Cd2Hg2SeS2Te in Pm, +2% uniaxial strain along [010] by r2SCAN -> volume 29 Å³/atom
LiCuGa₂S₄ in I4̄, tetragonal by HSE06 -> volume 19 Å³/atom
InAg₂Bi in Pm, monoclinic, at 8 GPa by HSE12s+SOC -> volume 21 Å³/atom
silicon tetrachloride (SiCl₄) in I4̄2m, tetragonal by SevenNet-l3i5+D3(BJ) (machine-learned potential) -> volume 29 Å³/atom
In₂Al₃As₄Sb in Cm, monoclinic by SOGGA -> volume 26 Å³/atom
ZrCuIn in P63mc by PBEsol -> volume 18 Å³/atom
MnFe₂In in Fm3̄m, cubic by SevenNet-0 (machine-learned potential) -> volume 14 Å³/atom
Ga₂N in R3̄m, rhombohedral by r²SCAN+SOC -> volume 12 Å³/atom
ordered In₀.₅Ga₀.₅S in R3m, rhombohedral, -1% strain applied along the [0001] axis by rVV10 -> volume 25 Å³/atom
K2AcLaTe4 in P2/m by MACE-MPA-0 (machine-learned potential) -> volume 41 Å³/atom
YNi₂Si₂ in I4/mmm, tetragonal, (110)-plane biaxial strain: -1% by r²SCAN+SOC -> volume 15 Å³/atom [measured: unstrained YNi2Si2 (I4/mmm): volume = 14.97 Å³/atom (diffraction)]
Cs2ZrCl6 in P-3m1, +0.5% uniaxial strain along [1-100] by PET-OMAD-S (machine-learned potential) -> volume 30 Å³/atom [measured: unstrained Cs2ZrCl6 (Fm-3m): volume = 31.50 Å³/atom (diffraction)]